Computed values

Within revPBE, the (11-20) surface of Rb2PdC2 (space group P-3m1) (8.0 Å film) is found to have a calculated smallest direct gap of 1.089 eV. In the lab, bulk Rb2PdC2 (P-3m1) shows a smallest direct gap of 2.77 eV (powder, diffuse reflectance). An ultrathin sheet of orthorhombic SnSe (space group Pnma, #62) (2 monolayers) was studied in rev-vdW-DF2, where its calculated smallest direct gap equals 0.977 eV. Measurements on bulk SnSe (orthorhombic layered Pmcn, Pnma) find a smallest direct gap of 1.05 eV (300 K, polarised white-light reflection/transmission). Ga2SeS (space group P63mc) was studied in revPBE+D3(BJ), where its calculated smallest direct gap equals 1.180 eV. Within HSE06@PBE, a sheet of TaNbMo2O11 (space group R3m) (2 layers) is found to have a calculated smallest direct gap of 4.101 eV. Within HSE03, the Pb3STe2(10-10) surface (space group P-3m1, #164) (3.9-Å-thick slab) is found to have a calculated smallest direct gap of 0.573 eV. the β-SiC(110) surface (7.7 Å thick hydrogen-passivated film) was studied in HSE06@PBE, where its calculated smallest direct gap equals 3.147 eV. Experimentally, bulk SiC (3C, F-43m) has a smallest direct gap of 6.0 eV (298 K). Sc2Ge2Se5 (space group P-3m1, #164) was studied in DFT-HSE06, where its calculated smallest direct gap equals 1.246 eV. An ultrathin sheet of ordered W0.5Mo0.5Se2 (space group C2/m, #12) (2 monolayers) was studied in vdW-DF-C09, where its calculated smallest direct gap equals 1.471 eV. Experimentally, bulk W0.5Mo0.5Se2 (alloy, P63/mmc) has a smallest direct gap of 1.56 eV (optical absorption at room temperature). rhombohedral BiAlO3 (space group R3c, #161) was studied in HSE06@PBE, where its calculated smallest direct gap equals 4.383 eV. Within HSE06+D3(BJ), wurtzite BP is found to have a calculated smallest direct gap of 3.635 eV. When BP (F-43m) is measured, the smallest direct gap is 4.25 eV (film, photo- and electroreflectance). Within DFT-HSE06, the (010) surface of YScO3 (space group P21/m) (3.7 Å film) is found to have a calculated smallest direct gap of 4.858 eV. Within PBE0@PBE, the SrI2(001) surface (space group Pnma, #62) (12.8-Å-thick slab) is found to have a calculated smallest direct gap of 5.109 eV.